Computed values

| crystal | symmetry | case | functional | remark | result | experiment |
|---|---|---|---|---|---|---|
| ZnCd3Se4 | Cm | +1% equibiaxial strain in (010) | GLLB-SC | - | hole eff. mass (directional harmonic avg.) 0.282 m_e | - |
| GeP | - | sheet, -0.5% biaxial strain in its plane | DFT (r2SCAN) | - | EA 3.92 eV | - |
| In2AlNAs2 | Imm2 | +3.6% shear strain between [001] and [010] | DFT-PBEsol | - | density of states within about 0.2 eV of the Fermi energy 0.094 states/eV per atom; strain energy 3.255 meV per atom; shear component of the stress tensor 1.369 GPa | - |
| TaNbO5 | Cmcm | - | hybrid DFT (HSE06) | - | calculated energy gap 2.69 eV | - |
| chalcopyrite AlLiTe2 | - | - | DFT-PBEsol | - | density 4.064 g cm⁻³; mean distance to the closest neighbouring atom 2.653 angstrom; lattice constant a 6.341 angstrom; c lattice constant 11.75 angstrom; mean distance between the lithium site and the 4 closest atoms 2.739 angstrom | a = 6.351, c = 11.691 Å |
| Mg2ZrTiO6 | I4mm | - | DFT (r2SCAN) | - | atomic volume 13.5 Å³ per atom | - |
| Mn3CoLi2O8 | R3m | -1% equibiaxial strain in (0001) | DFT-PBEsol | - | magnetic moment per atom 0.42 μB per atom | - |
| AuCu3-type Ga3Lu | - | - | DFT (LDA) | - | atomic volume 17.1 Å³ per atom | volume = 18.11 Å³/atom (diffraction) |
| GaB3N2P2 | Pmm2 | at 2 GPa | GLLB-SC | - | hole eff. mass (directional harmonic avg.) 0.449 m_e | - |
| SnCuO2 | - | 2D sheet | DFT (LDA) | doubtful | density of states within about 0.2 eV of the Fermi energy 0.221 states/eV per atom | - |
| Fe2MoB4 | Immm | [010] axis strained uniaxially by -1% | DFT (LDA) | - | magnetic moment per atom 0.18 μB per atom | - |
| HfSeTe | - | 2D sheet, +1.5% in-plane biaxial strain | WC | - | vacuum work function 4.77 eV | - |